First-principles data

manganese monoxide (MnO) (P42/mnm, tetragonal) | r2SCAN+U+rVV10 | maximum local magnetic moment 3.97 Bohr magnetons | saturation magnetic polarisation Js 0.00 T | energy of the lowest non-ferromagnetic order relative to the ferromagnetic state -132 meV per magnetic atom [experiment: MnO (Fm-3m): ordered moment = 5 μB (for Mn, neutron diffraction)]
natrojarosite (NaFe3(SO4)2(OH)6) | r2SCAN+rVV10 (remark: the magnetic order is undecided) | maximum local magnetic moment 3.94 Bohr magnetons | saturation magnetic polarisation Js 0.23 T | energy of the lowest non-ferromagnetic order relative to the ferromagnetic state -111 meV per magnetic atom
rubidium tetrafluoromanganate(II) (Rb2MnF4) (I4/mmm, tetragonal) | r2SCAN+rVV10 | maximum local magnetic moment 4.20 Bohr magnetons | saturation magnetic polarisation Js 0.00 T | energy of the lowest non-ferromagnetic order relative to the ferromagnetic state -35.9 meV per magnetic atom
Co3Ru6Ga7 (P4/mmm) | GGA-PBE | maximum local magnetic moment 1.89 Bohr magnetons | saturation magnetic polarisation Js 0.00 T | absolute spin polarisation at the Fermi level 0.0 % | energy of the lowest non-ferromagnetic order relative to the ferromagnetic state -2 meV per magnetic atom
U3Pd3Ga8 (C2/m, monoclinic) | r²SCAN | maximum local magnetic moment 2.62 Bohr magnetons | saturation magnetic polarisation Js 0.00 T | absolute spin polarisation at the Fermi level 0.0 % | energy of the lowest non-ferromagnetic order relative to the ferromagnetic state -40 meV per magnetic atom
Tl2MoCl6 (I4/mmm, tetragonal) | r2SCAN+rVV10 | maximum local magnetic moment 1.32 Bohr magnetons | saturation magnetic polarisation Js 0.00 T | energy of the lowest non-ferromagnetic order relative to the ferromagnetic state -8 meV per magnetic atom
Al3CrO6 (C2/m, monoclinic) | r2SCAN+U | maximum local magnetic moment 2.47 Bohr magnetons | saturation magnetic polarisation Js 0.00 T | energy of the lowest non-ferromagnetic order relative to the ferromagnetic state -1 meV per magnetic atom
ThNi3Pt2 (Cmmm, orthorhombic) | r²SCAN | maximum local magnetic moment 0.54 Bohr magnetons | saturation magnetic polarisation Js 0.16 T | absolute spin polarisation at the Fermi level 44 % | energy of the lowest non-ferromagnetic order relative to the ferromagnetic state 16 meV per magnetic atom
CsAgFe2Te4 (P2, monoclinic) | r2SCAN+rVV10 | maximum local magnetic moment 3.40 Bohr magnetons | saturation magnetic polarisation Js 0.00 T | energy of the lowest non-ferromagnetic order relative to the ferromagnetic state -302 meV per magnetic atom
CsFeNbO4 (I-4, tetragonal) | r2SCAN+rVV10 | maximum local magnetic moment 3.22 Bohr magnetons | saturation magnetic polarisation Js 0.00 T | energy of the lowest non-ferromagnetic order relative to the ferromagnetic state -10.6 meV per magnetic atom
cesium chromium trichloride (CsCrCl3) (C2/c, monoclinic) | r2SCAN+U+rVV10 | maximum local magnetic moment 3.42 Bohr magnetons | saturation magnetic polarisation Js 0.00 T | energy of the lowest non-ferromagnetic order relative to the ferromagnetic state -44 meV per magnetic atom [experiment: CsCrCl3 (phase not stated): ordered moment = 3.2 μB (for Cr, neutron diffraction)]
U3N2Po2 (I4/mmm) | GGA-PBE | maximum local magnetic moment 3.05 Bohr magnetons | saturation magnetic polarisation Js 0.58 T | absolute spin polarisation at the Fermi level 97 % | energy of the lowest non-ferromagnetic order relative to the ferromagnetic state 75 meV per magnetic atom
LiVO(PO4) (Cmme) | r²SCAN | maximum local magnetic moment 0.70 Bohr magnetons | saturation magnetic polarisation Js 0.00 T | energy of the lowest non-ferromagnetic order relative to the ferromagnetic state -1 meV per magnetic atom
ordered Zr3Sn0.5Si0.5 (Pm-3, cubic) | r²SCAN | maximum local magnetic moment 0.13 Bohr magnetons | saturation magnetic polarisation Js 0.11 T | absolute spin polarisation at the Fermi level 2 % | energy of the lowest non-ferromagnetic order relative to the ferromagnetic state 4 meV per magnetic atom
MgMn6Ge6 (P6/mmm) | GGA-PBE | maximum local magnetic moment 2.07 Bohr magnetons | saturation magnetic polarisation Js 0.76 T | absolute spin polarisation at the Fermi level 35 % | energy of the lowest non-ferromagnetic order relative to the ferromagnetic state 3 meV per magnetic atom [experiment: ordered moment = 2.02 μB (for Mn, 1.4 K, neutron powder diffraction), saturation moment per atom = 0.9385 μB (polycrystal, in a saturating field, 5 K, magnetisation at 9 T)]
RbBaNiO3 (C2/m, monoclinic) | r2SCAN+U | maximum local magnetic moment 1.80 Bohr magnetons | saturation magnetic polarisation Js 0.00 T | energy of the lowest non-ferromagnetic order relative to the ferromagnetic state -222 meV per magnetic atom